Computed values

Formula	Symmetry	Functional	Atomic volume [Å³/atom]	experiment
indium sulfide (In2S3)	Imm2, orthorhombic	hybrid DFT (HSE06)	27	In2S3 (R-3c): volume 21.83 Å³/atom (diffraction)